Calculated properties

We ran GGA-PBEsol on tetragonal Ta2BaLi2O7 (I4/mmm, no. 139) and found that its mass density is 7.210 g/cm³, its average distance from each atom to its closest neighbor is 2.045 angstrom, its length of lattice vector a is 3.981 angstrom, its c lattice constant is 18.16 angstrom and its mean bond length between the Ba site and its 12 nearest neighbours is 2.812 angstrom.
When PbCdS2 (P3m1) is calculated with vdW-DF-cx, the calculated minimum direct band gap is 1.820 eV.
We ran SCAN on rhombohedral AlGa3TlP5 (R3m, no. 160) and found that its calculated band gap E_g is 0.84 eV.
We ran GGA-PBE on trigonal SnEuN2 (P3m1, no. 156) (-3% (10-10) biaxial strain) and found that its average volume per atom is 17.9 Å³ per atom.
We ran MACE-MPA-0+D3(BJ) (machine-learned potential) on tetragonal Sn2GeSiO8 (I-4, no. 82) and found that its average volume per atom is 10.2 Å³ per atom.
We ran r²SCAN on tetragonal SnAl2SrO6 (I-42m, no. 121) (at a pressure of 2 GPa) and found that its ΔV/V_0 is -1.091 %.
When PbAu2P2 (Cmcm) is measured, the volume is 20.64 Å³/atom (diffraction). We ran GGA-PBEsol on orthorhombic PbAu2P2 (Cmcm, no. 63) and found that its average volume per atom is 20.6 Å³ per atom.
We ran PBE0@PBE on orthorhombic WSnO5 (Pmn21, no. 31) (-4.5% (010) biaxial strain) and found that its calculated minimum direct band gap is 3.730 eV.
We ran WC on ZnBi2GeO6 (R3) and found that its calculated band gap E_g is 3.02 eV.
When a two-dimensional (2D) nanosheet of MoNbSe4 (biaxial strain ε_∥ = +1.5%) is calculated with GGA-PBE, the DOS near E_F (about ±0.2 eV) is 0.590 states/eV per atom, the E_strained − E_unstrained is 4.917 meV per atom and the mean in-plane 2D stress (positive = tensile) is 1.671 N/m.
When hexagonal AlInS3 (P63/mmc, no. 194) is calculated with GGA-PBE, the CBM effective mass is 0.16 m0.
When cubic RuZrLaKO6 (F-43m, no. 216) is calculated with GGA-PBEsol, the net magnetic moment μ is 0.20 μ_B/atom.
When orthorhombic Sn2Cu5Ag (Pmm2, no. 25) is calculated with DFT-LDA, the DOS near E_F (about ±0.2 eV) is 0.249 states/eV per atom.
We ran GGA-PBEsol on monoclinic VHfO4 (Pc, no. 7) and found that its average volume per atom is 10.4 Å³ per atom.
When orthorhombic Sn2CO6 (C222, no. 21) is calculated with r²SCAN, the average volume per atom is 16.4 Å³ per atom.
When monoclinic AlScN2 (Cm, no. 8) is calculated with GGA-PBEsol, the hole effective mass (harmonic mean over directions) is 2.961 m0.
When Au (Fm-3m) is measured, the C44 is 42 GPa (cubic, single crystal, 296.5 K). We ran DFT-LDA on cubic Au (Fm-3m, no. 225) and found that its c44 is 40.11 GPa.
When a two-dimensional (2D) nanosheet of SnI2 (in the GeI2 lattice) is calculated with PBE0@PBE, the valence band maximum below the vacuum level is 6.37 eV.
When rock salt MnTe is calculated with HSEsol (remark: not the ground state), the net magnetic moment μ is 2.50 μ_B/atom.
When tetragonal PCoS3 (P4mm, no. 99) is calculated with rev-vdW-DF2, the DOS near E_F (about ±0.2 eV) is 0.684 states/eV per atom.
We ran GGA-PBEsol on trigonal Cd6S5Se (P3m1, no. 156) (-0.8% (10-10) biaxial strain) and found that its hole effective mass (harmonic mean over directions) is 0.345 m0, its E_strained − E_unstrained is 0.908 meV per atom and its average in-plane normal stress (+ tensile, − compressive) is -0.632 GPa.
We ran HSE on a sheet of PtSe2 and found that its EA is 4.19 eV.
We ran MACE-MPA-0 (machine-learned potential) on rhombohedral NaHF2 (R-3m, no. 166) (-2.4% strain applied along the [0001] axis) and found that its lowest zone-center optical phonon frequency (negative if imaginary) is 151.5 cm-1.
We ran SevenNet-l3i5 (machine-learned potential) on tetragonal SnPbBa2O6 (P4/mmm, no. 123) and found that its enthalpy of formation is -1.93 eV per atom.